DFT results

We ran PBE+D3 on trirutile ZnTa2O6 and found that its ion-clamped dielectric constant is 5.56.
We ran r2SCAN+D4 on coulsonite (FeV2O4) (remark: in its own antiferromagnetic order) and found that its magnetic moment per atom is 0.00 μ_B/atom. Experimentally, it has a saturation moment per atom of 0.151 μB (spinel).
We ran rev-vdW-DF2 on NZP-type RbTi2(PO4)3 and found that its enthalpy of formation is -2.67 eV per atom.
We ran r2SCAN+rVV10 on rock-salt CaS [Fm-3m] and found that its static relative permittivity is 10.5. Experimentally, it has a static permittivity of 9.3.
When PrB6 [Pm-3m] is calculated with vdW-DF2, the a-axis length is 4.180 Å. As measured, it has a = 4.121 Å (CaB6 type).
When B19 TiPd is calculated with r2SCAN+D4, the volume is 15.4 A^3/atom. When TiPd (Pm-3m) is measured, the volume is 16.08 Å³/atom (diffraction).
We ran r2SCANh on calcite-type VBO3 [R-3c] and found that its calculated band gap is 1.89 eV.
When PbF2 [Fm-3m] is calculated with r2SCAN+D3, the static relative permittivity is 28.4. As measured, it has a static permittivity of 29.3 (cubic).
When UAs2 [P4/nmm] is calculated with HSEsol, the a-axis length is 3.947 Å and the c lattice constant is 8.222 Å. In experiments on it, a = 3.962, c = 8.132 Å (Cu2Sb type).
We ran BEEF-vdW on rock-salt NbC [Fm-3m] (remark: without LO-TO splitting) and found that its highest-frequency Γ mode without LO–TO splitting is 514 cm^-1. As measured, it has a zone-centre TO phonon of 17 THz (zone-centre optical mode, TO and LO not distinguished).
When YVO4 [I41/amd] is calculated with revPBE+D3, the static relative permittivity is 12.2. Experiment gives it a static permittivity of 9.9 (polycrystal, microwave dielectric measurement).
We ran HSE06 hybrid DFT on frohbergite (FeTe2) and found that its a-axis length is 5.226 Å, its b is 6.259 Å and its c lattice constant is 3.889 Å. When it is measured, a = 5.26 Å (ε, oP6, on the paper's own axes).